Calculated properties

XA-type Fe₂CoSi was studied in r2SCAN, where its theoretical density equals 7.65 g cm⁻³, its energy above the convex hull of competing phases equals 13 meV per atom, its cohesive energy per atom equals 5.00 eV/atom and its electronic DOS g(EF) equals 0.56 per eV per atom.

Ti₈C₃N₄ (space group C2/m, no. 12) was studied in r2SCAN+rVV10, where its formation enthalpy equals -1.56 eV/atom.

As measured, AlF3 (R-3c) has a band gap of 11.0 eV (approximate value). θ-AlF₃ was studied in HSE06, where its calculated band-gap energy equals 10.03 eV.

As measured, CaWO4 (I41/a) has a highest zone-centre phonon of 910 cm⁻¹ (spontaneous Raman). Within r2SCAN+U, tetragonal CaWO₄ (remark: without LO-TO splitting) is found to have a highest phonon wavenumber at q = 0 (without LO–TO splitting) of 924 cm⁻¹.

Mn₂VAl (space group Fm-3m, no. 225) was studied in r2SCAN+DMFT at 600 K with a fixed double counting, where its T_vis of a 10 nm metal film from DMFT equals 16 %, its energy gap of the paramagnetic phase in the DMFT optical-response calculation equals 0.0 eV, its ratio of DMFT to DFT optical spectral weight up to 0.5 eV equals 67 %, its α(5000 nm) from DMFT equals 20.9 per μm, its DMFT reflectance at 5000 nm equals 79 % and its solar-weighted absorptance of a smooth, flat surface from dynamical mean-field theory equals 36.1 %.

MgBe₂Se₃ (space group Cc, no. 9) was studied in r2SCAN, where its volume per atom equals 19.9 Å3/atom.

MgHg₄Te₅ (space group I-4, no. 82) (temperature: 300, mass of: Mg, mass: 200.6) was studied in Boltzmann equation in the hybrid HSE06, with Mg's mass set to 200.6, where its ⟨κl⟩ (300 K, BTE, HSE06, one element assigned a different mass) equals 1.22 W/(m·K), its κL along the highest-κL direction with one element's mass modified (BTE, HSE06, 300 K) equals 1.25 W/(m·K), its HSE06 Boltzmann-transport lattice thermal conductivity κl along the poorest-conducting direction at 300 K after mass substitution on one element equals 1.17 W/(m·K), its HSE06 BTE anisotropy factor of κ_lat (max/min over directions) at T = 300 K with the mass of one atomic species changed equals 1.06, its isotopically pure κ_lat at 300 K (orientational average, phonon BTE, HSE06, mass substitution on one element) equals 1.22 W/(m·K) and its mean frequency-normalised phonon broadening at 300 K from HSE06 Boltzmann transport with one element's atomic mass artificially changed equals 4.58 %.

Within TASK, SrTi₂O₅ (space group Cmcm, no. 63) is found to have a calculated Eg^dir − Eg (TASK) of 0.01 eV.

LaIrAl₄ (space group Pmma, no. 51) was studied in r2SCAN, where its rigidity modulus equals 63.6 GPa and its Young's modulus equals 157 GPa.

CaAl₂SiN₄ (space group I-42m, no. 121) (temperature: 300) was studied in HSE06, where its lattice contribution to the thermal conductivity at 300 K, maximum over all directions (Boltzmann transport, HSE06) equals 43.97 W/(m·K), its average isotopically pure lattice thermal conductivity at 300 K (BTE, HSE06) equals 40.40 W/(m·K), its four-phonon scattering fraction for heat-carrying phonons at 300 K (BTE, HSE06) equals 4.9 %, its mean free path above which phonons carry half of the heat at 300 K (Boltzmann transport, HSE06) equals 103.0 nm, its phonon thermal conductivity along a at 300 K from the BTE with HSE06 force constants equals 43.97 W/(m·K) and its lattice thermal conductivity along the b axis at 300 K from the Boltzmann transport equation with HSE06 equals 43.97 W/(m·K).

Within r2SCAN, GaTi₃N₂(10-12) surface (space group P6₃/mmc, no. 194) is found to have a surface formation energy of 1.97 J m-2.

Within r2SCAN, V₅C₂(1 5 -2) surface (space group C2/m, no. 12) is found to have a surface formation energy of 3.09 J m-2.

La₃Al₂(1 1 2) surface (space group Immm, no. 71) was studied in r2SCAN, where its WF equals 3.07 eV.

CaGa2As2 (space group P2/m) was studied in r2SCAN, where its highest principal lattice thermal conductivity (LTC) at 300 K from an r2SCAN phonon BTE calculation equals 5.78 W/(m·K).

Within r2SCAN, Bi₃Te₂S₂ (space group C2/m, no. 12) is found to have a volume per atom of 33.7 Å3/atom.

BaAlF₅ (space group P2₁2₁2₁, no. 19) was studied in r2SCAN, where its lattice thermal conductivity κa at 300 K from r2SCAN BTE calculations equals 1.90 W/(m·K), its lattice thermal conductivity along the b axis at 300 K (BTE, r2SCAN) equals 1.54 W/(m·K), its lattice thermal conductivity κL in the c direction at 300 K from the phonon BTE with the r2SCAN functional equals 1.42 W/(m·K), its MFP below which phonons contribute 50% of κ_lat at 300 K (r²SCAN, BTE) equals 12.3 nm, its direction-averaged phonon thermal conductivity of the isotopically pure crystal at 300 K from the Boltzmann transport equation with r2SCAN equals 1.62 W/(m·K) and its 4ph scattering rate Γ_4ph normalised by the total rate for heat-carrying modes at 300 K (BTE with r2SCAN force constants) equals 8.6 %.

Within r2SCAN, Ag2HgGeO4 (space group Fmm2) is found to have a volume per atom of 15.2 Å3/atom.

Tb₆RhCd₅(1 0 1) surface (space group Immm, no. 71) was studied in r2SCAN, where its surface formation energy equals 1.14 J m-2.

Within Meep, on r2SCAN, V6Mo5Ir (space group Immm) is found to have a dense-line contrast of the mask of 90.8 % and a two-pitch best-focus delta of the mask of 14.3 nm.

tetragonal ErPO₄ was studied in r2SCAN (remark: 4f moments left out), where its magnetization M equals 0.00 μB per atom.

In the lab, Ag8SiS6 (Pna21) shows a mean speed of sound of 1.487 km/s (polycrystal, 300 K, ultrasonic speeds of sound). Within r2SCAN, Ag8SiS6 (space group Pna21) is found to have an average sound velocity vm of 1.61 km s⁻¹, a longitudinal sound velocity along the fastest direction of 3.50 km s⁻¹, a lowest elastic wave velocity along any direction of 1.22 km s⁻¹, a polycrystalline acoustic impedance of 20.1 MRayl and a Cahill's glass limit of the phonon thermal conductivity at 300 K of 0.45 W/(m·K).

Within r2SCAN, Fe2Ir (space group Cmcm) is found to have a rigidity modulus of 103 GPa and a Young's modulus of 268 GPa.

In the lab, KBa4Bi3O (I4/mcm) shows a volume of 37.22 Å³/atom (293 K, diffraction). Within r2SCAN, KBa₄Bi₃O (space group I4/mcm, no. 140) is found to have a volume per atom of 38.4 Å3/atom.

24R-SiC was studied in a photodiode's simulation (drift-diffusion, with HSE06's gap and AMSET on r2SCAN's bands) (remark: for evenly absorbed light, since the calculation absorbs none), where its bandwidth (BW) as a photodiode equals 14.32 GHz and its saturation current density J_sat equals 2528.7 A/cm².

Mg₄HgS₅(11-20) surface (space group R3m, no. 160) was studied in r2SCAN+rVV10, where its surface formation energy equals 0.67 J m-2.

Within r2SCAN, YTi₂Fe₉ (space group R-3m, no. 166) is found to have a volume per atom of 13.9 Å3/atom.

The (110) surface of Fe8Co2Ga (space group C2/m) was studied in r2SCAN, where its WF equals 3.84 eV.

Mg2Cd3Se5 (space group I-4m2) was studied in r2SCAN, where its rigidity modulus equals 16 GPa and its Young's modulus equals 44 GPa.

YAgIn₂(0 2 1) surface (space group Cmcm, no. 63) was studied in r2SCAN, where its WF equals 3.50 eV.

PbGeS3 (space group P21/c) was studied in r2SCAN+rVV10, where its volume per atom equals 24.9 Å3/atom.

Experimentally, Nd3CuGeS7 (P63) has a density of 5.123 g/cm³ (hexagonal, X-ray density from lattice parameters). Within r2SCAN, Nd₃CuGeS₇ (space group P6₃, no. 173) is found to have a theoretical density of 5.01 g cm⁻³ and an energy above the convex hull of competing phases of -52 meV per atom.

CdAlSbS (space group R3m) was studied in Boltzmann equation in r2SCAN+rVV10, where its fractional contribution of intermode tunnelling to κph at T = 300 K from the phonon Boltzmann equation in r2SCAN equals 0.59 %, its κph anisotropy ratio (max/min, 300 K, r2SCAN-BTE) equals 1.20, its r2SCAN BTE phonon thermal conductivity κph in the direction of poorest heat conduction at 300 K equals 8.73 W/(m·K), its mean phonon Γ/ω at 300 K (r2SCAN BTE) equals 1.13 % and its lattice thermal conductivity (κxx + κyy + κzz)/3 at 300 K (r2SCAN, BTE) equals 9.90 W/(m·K).